Formula & Symmetry & Case & Theory & Remark & Result & experimental value \\
\hline
Pb$_{2}$Mg$_{2}$As$_{2}$O$_{8}$ClF & C2, no. 5 & - & SCAN+rVV10 & doubtful: it includes the strain energy of another functional's geometry & enthalpy of mixing ΔH$_{mix}$ from the C2/c end members PbMgAsO$_{4}$F and PbMgAsO$_{4}$Cl 10.32 meV/atom & - \\
Hf$_{4}$NbC$_{4}$ & I4/m, no. 87 & neutral Ne interstitial defect, vs. pure elements, 36 atoms/cell & r²SCAN & - & formation enthalpy 3.9 eV & - \\
AlGeLaO5 & C2/c, #15 & neutral vacancy on the O sublattice (next to 2 Al), 32-atom cell, from the pure elements & r²SCAN & - & formation enthalpy 7.0 eV & - \\
YAgTe$_{2}$ & P-42$_{1}$m, no. 113 & - & r²SCAN & - & C$_{44}$ 25.46 GPa; Poisson's ratio (Hill) 0.290; v$_{L}$ (polycrystal) 3.452 km s⁻¹; transverse sound velocity v$_{t}$ of the polycrystalline aggregate 1.877 km s⁻¹; Debye temperature from elastic constants 200.8 K & - \\
FePtNi & C2, no. 5 & (001) face, film 10.6 angstroms in thickness & HSE & doubtful: it includes the strain energy of another functional's geometry & surface energy γ 1.7 J m-2 & - \\
In$_{2}$BiO$_{5}$ & C2/c, no. 15 & - & MACE-MPA-0 (machine-learned potential) & - & volume per atom 15 Å³ per atom & - \\
Co$_{7}$Ni$_{5}$ & Pmm2, no. 25 & neutral vacancy on the Co sublattice (site 5 of 5), 36-atom supercell & r²SCAN & - & mean outward NN displacement Δr around the defect -0.028 Å; largest atomic shift in the host crystal 0.049 Å & - \\
anorpiment (As$_{2}$S$_{3}$) & P-1, no. 2 & Br incorporated on the S sublattice (site 5 of 6), substitution level 1/24 & r2SCAN0 & - & calculated largest spacing between adjacent energy levels near the Fermi level 2.433 eV; calculated energy gap between occupied and unoccupied states 2.433 eV; total magnetic moment per cell 1 μ_B; highest spin magnetic moment among all atomic sites 0.317 μ_B & undoped As2S3 (amorphous): optical gap 2.28 eV (300 K, photon energy where absorption coefficient is 100 cm-1, optical absorption) \\
Au4AgZn2Al & R-3m & neutral Au-on-Ag antisite, 32-atom cell, from the pure elements & r²SCAN & - & formation enthalpy 0.1 eV & - \\
Mg2RuGa3 & R-3m & Al substituting for Ga, 1 in 12 & GGA-PBEsol & - & ΔE$_{sub}$ 0.0 eV & - \\
TaAs & P6$_{3}$/mmc, no. 194 & - & r2SCAN+D3(BJ)-ATM & - & density of electronic states g(E) within roughly 0.2 eV on either side of the Fermi level 0.307 states/eV per atom; ⟨v$_{F}$⟩ 4.082 10⁵ m/s & - \\
Pb$_{4}$Sn$_{4}$Se$_{2}$TeS$_{5}$ & Immm, no. 71 & - & HSE & - & volume per atom 27 Å³ per atom & - \\
Ga$_{4}$NAs$_{3}$ & Amm2, no. 38 & neutral Li interstitial defect, vs. pure elements, 32 atoms/cell & r2SCAN+D3(BJ)-ATM & - & formation enthalpy -1.1 eV & - \\
ZrTa$_{5}$C$_{6}$ & P2/m, no. 10 & neutral vacancy on the Ta sublattice (site 3 of 3), 24-atom supercell & GGA-PBEsol & - & density of electronic states g(E) within roughly 0.4 eV on either side of the Fermi level 0.265 states/eV per atom & - \\
RbBiF$_{6}$ & R-3, no. 148 & (11-20) face, film 15.7 angstroms in thickness & TM & - & conduction band minimum below the vacuum level 6.3 eV & - \\
Mg$_{2}$Zr$_{2}$Zn & - & (001) film, ~10 Å thick, indexed on the ordered crystal's axes & optB88-vdW & - & density of electronic states g(E) within roughly 0.2 eV on either side of the Fermi level 0.774 states/eV per atom & - \\
CaRh$_{2}$Si$_{2}$ & I4/mmm, no. 139 & Al incorporated on the Si sublattice, substitution level 1/10 & HSE & - & density of electronic states g(E) within roughly 0.4 eV on either side of the Fermi level 0.255 states/eV per atom & - \\
MgIrO$_{4}$ & P2$_{1}$/c, no. 14 & (001) face, film 5.0 angstroms in thickness & GGA-PBEsol & - & calculated electronic band gap 0.0 eV & - \\
LiRuO$_{3}$ & Pnma, no. 62 & - & GGA-PBEsol & - & lowest zone-center optical phonon frequency (negative if imaginary) -106.7 cm^-1 & - \\
RbLiCl2 & P4/nmm & (100) surface, 9.4 Å film & r2SCAN+rVV10 & - & surface energy γ 0.3 J m-2 & - \\
Co3Si & P63/mmc & Cr substituting for Co, 1 in 18 & HSE & - & spin polarization P close to the Fermi level 1.85 %; total magnetic moment per cell 31.28 μ_B; highest spin magnetic moment among all atomic sites 2.967 μ_B & - \\
TaTi5WCo5 & Imm2 & - & GGA-PBEsol & - & average distance d$_{avg}$ from Ta to the 14 nearest atoms 2.783 Å & - \\
Cd$_{2}$Hg$_{2}$ZnS$_{5}$ & Cm, no. 8 & - & PBEsol+D3 & - & CBM effective mass 0.07 m_0 & - \\
Fr$_{3}$K$_{2}$AgSb$_{2}$ & R-3m, no. 166 & neutral vacancy on the K sublattice, vs. pure elements, 32 atoms/cell & GGA-PBEsol & doubtful & formation enthalpy 1.2 eV & - \\
SbTeCl & - & neutral vacancy on the Sb sublattice in a sheet, 36-atom supercell & r²SCAN & - & total magnetic moment per cell 1 μ_B; highest spin magnetic moment among all atomic sites 0.197 μ_B & - \\
TaB & P2$_{1}$/m, no. 11 & - & MS-PBEl & - & calculated electronic band gap 0.0 eV & TaB (Cmcm): band gap 0 eV (a metal, no gap) \\
MgIr8 & - & (110) film, about 12 Å thick ({100} on the underlying cubic axes), with Pt for the outermost Ir & r²SCAN & - & work function Φ 5.3 eV & - \\
Ba$_{3}$Ag$_{2}$Sn$_{2}$ & C2/m, no. 12 & (010) face, film 12.4 angstroms in thickness & HSE12 & - & calculated electronic band gap 0.0 eV & - \\
beta-Lu$_{2}$Si$_{2}$O$_{7}$ & - & Cd incorporated on the Lu sublattice, substitution level 1/6 & MS0 & - & calculated largest spacing between adjacent energy levels near the Fermi level 4.723 eV; calculated energy gap between occupied and unoccupied states 0.000 eV & undoped Lu2Si2O7 (C2/m): optical gap 7.15 eV (10 K, exciton peak in synchrotron VUV luminescence excitation) \\
Zr$_{4}$NbC$_{4}$ & I4/m, no. 87 & (001) face, film 9.3 angstroms in thickness & GGA-PBEsol & - & work function Φ 3.6 eV & - \\
Cu$_{5}$Zn$_{2}$Al & - & (100) film, thickness ≈ 7 Å, indexed as {110} in the underlying tetragonal cell & GGA-PBEsol & doubtful & density of electronic states g(E) within roughly 0.2 eV on either side of the Fermi level 0.401 states/eV per atom & - \\
NbCo$_{3}$Ni$_{3}$Al & Amm2, no. 38 & - & r²SCAN & - & density of electronic states g(E) within roughly 0.4 eV on either side of the Fermi level 0.735 states/eV per atom; spin polarization P close to the Fermi level -47.00 %; highest spin magnetic moment among all atomic sites 1.286 μ_B & - \\